Calculations on V5B2Si (I4/mcm) with LDA yield a volume of 11 Å³ per atom. Experiment gives it a volume of 11.38 Å³/atom (diffraction). With PET-OMAD-S (machine-learned potential), we obtain for MgZnSSe (P3m1, no. 156) (+1.6% uniaxial strain along [0001]) a volume of 23 Å³ per atom. With PET-MAD-S 1.6 (machine-learned potential), we obtain for Ta<sub>5</sub>NbN<sub>3</sub> (Cm, no. 8) (-2% biaxial strain in the (001) plane) a volume of 13 Å³ per atom. With rev-vdW-DF2, we obtain for SnGeSeTe (Pmn2<sub>1</sub>, no. 31) (+3% biaxial strain in the (010) plane) a volume of 29 Å³ per atom. With rVV10, we obtain for TiPtS<sub>4</sub> (C2/m, no. 12) a volume of 20 Å³ per atom. With PET-OMAD-S (machine-learned potential), we obtain for TiNi (P4/nmm, no. 129) (+1% biaxial strain in the (001) plane) a volume of 13 Å³ per atom. In the lab, unstrained TiNi (P21/m) shows a volume of 13.73 Å³/atom (diffraction). Calculations on Bi<sub>4</sub>AsO<sub>4</sub>Br (C2/m, no. 12) with PBE yield a volume of 20 Å³ per atom. With rigid-ion Morse (force field), we obtain for geikielite (MgTiO<sub>3</sub>) a volume of 11 Å³ per atom. In the lab, MgTiO3 (R-3) shows a volume of 10.25 Å³/atom (diffraction). With PBEsol, we obtain for NaKNiF<sub>4</sub> (I4mm, no. 107) (-2.4% biaxial strain in the (001) plane) a volume of 13 Å³ per atom. Calculations on C15 TaV2 (Fd-3m) with PET-OMAD-S (machine-learned potential) yield a volume of 15 Å³ per atom. As measured, it has a volume of 15.29 Å³/atom (diffraction). Calculations on Al<sub>2</sub>AsSb (P-4m2, no. 115) (+1% uniaxial strain along [110]) with PBE yield a volume of 27 Å³ per atom. Calculations on In<sub>2</sub>AlAsSb<sub>2</sub> (F222, no. 22) (-1.5% biaxial strain in the (001) plane) with TPSS yield a volume of 24 Å³ per atom. Calculations on TaPtS<sub>4</sub> (C2/m, no. 12) (at 1 GPa) with PBE+D3(BJ) yield a volume of 19 Å³ per atom. With PET-OMAD-S (machine-learned potential), we obtain for SiO<sub>2</sub> (P6<sub>2</sub>22, no. 180) (-1% biaxial strain in the (0001) plane) a volume of 14 Å³ per atom. As measured, unstrained SiO2 (P6222) has a volume of 13.23 Å³/atom (diffraction). Calculations on rock-salt TiN (Fm-3m) with LAK yield a volume of 10 Å³ per atom. As measured, TiN (Fm-3m) has a volume of 9.49 Å³/atom (diffraction). Calculations on rock-salt AgCl (Fm-3m) (+1.5% uniaxial strain along [110]) with GFN1-xTB (tight binding) yield a volume of 22 Å³ per atom. Measurements on unstrained AgCl (Fm-3m) find a volume of 21.33 Å³/atom (diffraction).